{"compound": "tetragonal KMnSe₂", "space_group": "I4̄m2, No. 119", "method": "LDA", "V/N [Å^3/atom]": 23.8}
{"compound": "tetragonal TiMnSb", "space_group": "P4/nmm, No. 129", "method": "r²SCAN", "V/N [Å^3/atom]": 17.1}
{"compound": "hexagonal TiLi₂", "space_group": "P6/mmm, No. 191", "method": "MACE-MPA-0 (machine-learned potential)", "V/N [Å^3/atom]": 17.2}
{"compound": "chalcopyrite zinc silicon nitride", "system": "(110)-plane biaxial strain: +2%", "method": "PBEsol", "V/N [Å^3/atom]": 10.5}
{"compound": "rhombohedral La₂PtAu", "space_group": "R3̄m, No. 166", "method": "WC", "V/N [Å^3/atom]": 27.6}
{"compound": "monoclinic Rh₂PtCu₃", "space_group": "Pm, No. 6", "method": "SOGGA", "V/N [Å^3/atom]": 12.7}
{"compound": "Hg2SnSiAs4", "space_group": "I-4", "method": "SG4", "V/N [Å^3/atom]": 25.9}
{"compound": "hexagonal InGaO₃", "system": "uniaxial strain ε = -2.25% along [112̄0]", "lab value": "unstrained InGaO3 (P63/mmc): volume = 11.42 Å³/atom (diffraction)", "method": "r²SCAN", "V/N [Å^3/atom]": 11.4}
{"compound": "tetragonal TaNbNi₄Al₆", "space_group": "I4/mmm, No. 139", "method": "PBEsol", "V/N [Å^3/atom]": 13.2}
{"compound": "cubic molybdenum diphosphide", "space_group": "Fd3̄m, No. 227", "method": "PBEsol", "V/N [Å^3/atom]": 45.8}
{"compound": "tetragonal ZrTa₂N", "space_group": "P4/nmm, No. 129", "method": "MS-B86bl", "V/N [Å^3/atom]": 15.3}
{"compound": "BiSbSeTe2", "space_group": "P2/m", "system": "-1.5% uniaxial strain along [010]", "method": "LDA", "V/N [Å^3/atom]": 29.9}
{"compound": "ZnHfN2", "space_group": "R-3m", "method": "GAM", "V/N [Å^3/atom]": 11.5}
{"compound": "orthorhombic TaVGa", "space_group": "Imma, No. 74", "system": "(100)-plane biaxial strain: +1%", "method": "HSE06", "V/N [Å^3/atom]": 15.3}
{"compound": "rhombohedral Mg₂SeTe", "space_group": "R3̄m, No. 166", "system": "uniaxial strain ε = +1% along [11̄00]", "method": "PBEsol", "V/N [Å^3/atom]": 23.1}
{"compound": "monoclinic In₄B₂N₄AsP", "space_group": "Cm, No. 8", "method": "PET-OMat-S (machine-learned potential)", "V/N [Å^3/atom]": 14.9}
{"compound": "tetragonal Ba₃ZnN₂O", "space_group": "P4/mmm, No. 123", "method": "MACE-MPA-0+D3(BJ) (machine-learned potential)", "V/N [Å^3/atom]": 21.9}
{"compound": "orthorhombic Ru₂Cu₂Zn₃Cd", "space_group": "Fmmm, No. 69", "system": "(001)-plane biaxial strain: -1%", "method": "r2SCAN+SOC", "V/N [Å^3/atom]": 13.6}
{"compound": "RhIn2", "space_group": "Fm-3m", "method": "PBEsol", "V/N [Å^3/atom]": 20.7}
{"compound": "hcp silver", "lab value": "volume = 17.81 Å³/atom (diffraction)", "method": "HSE06", "V/N [Å^3/atom]": 17.8}
{"compound": "trigonal InGaSTe", "space_group": "P3̄m1, No. 164", "system": "(0001)-plane biaxial strain: -1%", "method": "rVV10", "V/N [Å^3/atom]": 28.9}
{"compound": "Mg4LaAg", "space_group": "P4/mmm", "method": "PBEsol", "V/N [Å^3/atom]": 23.0}
{"compound": "orthorhombic Fe₂Co", "space_group": "Cmmm, No. 65", "method": "EAM (force field)", "V/N [Å^3/atom]": 11.5}
{"compound": "monoclinic MnHgCl₂", "space_group": "C2/m, No. 12", "system": "(010)-plane biaxial strain: +2.4%", "method": "r²SCAN", "V/N [Å^3/atom]": 28.2}
{"compound": "tetragonal InGa₄As₅", "space_group": "I4̄m2, No. 119", "method": "PET-OMat-S+D3(BJ) (machine-learned potential)", "V/N [Å^3/atom]": 24.0}
{"compound": "tetragonal Cs₂PoI₆", "space_group": "I4/m, No. 87", "system": "(001)-plane biaxial strain: +1.5%", "lab value": "unstrained Cs2PoI6 (Fm-3m): volume = 45.52 Å³/atom (diffraction)", "method": "PBEsol", "V/N [Å^3/atom]": 45.1}
{"compound": "trigonal In₂Al₄P₃As₃", "space_group": "P3m1, No. 156", "system": "(0001)-plane biaxial strain: +1%", "method": "r²SCAN", "V/N [Å^3/atom]": 23.8}
{"compound": "Ag5BrI4", "space_group": "I4/mmm", "system": "+2% biaxial strain in the (110) plane", "method": "GFN1-xTB (tight binding)", "V/N [Å^3/atom]": 28.9}
{"compound": "tetragonal Ag₅Cu₃", "space_group": "P4/mmm, No. 123", "method": "PBEsol", "remark": "doubtful: two programs disagree under PBEsol", "V/N [Å^3/atom]": 14.7}
{"compound": "orthorhombic Mo₆B₃C", "space_group": "Amm2, No. 38", "method": "HSE12", "V/N [Å^3/atom]": 11.0}
{"compound": "LaAuS2", "space_group": "C2/m", "method": "PBEsol", "V/N [Å^3/atom]": 27.1}
{"compound": "tetragonal Ca₄Cd₄Si₃Ge", "space_group": "I4mm, No. 107", "method": "r²SCAN", "V/N [Å^3/atom]": 23.3}